compound  space group  case  theory  mean atomic volume [Å3/atom]  experimental value
epsilon-dititanium nitride  P42/mnm  under uniaxial strain of +0.8% in the [110] direction  DFT-LDA  11.8  unstrained Ti2N (P42/mnm): volume 12.37 Å³/atom (diffraction)
cubic barium fluoride  -  pressure: 4 GPa  PET-OMAD-S+D3(BJ) (machine-learned potential)  18.0  BaF2 (Fm-3m) at ambient pressure: volume 19.86 Å³/atom (diffraction)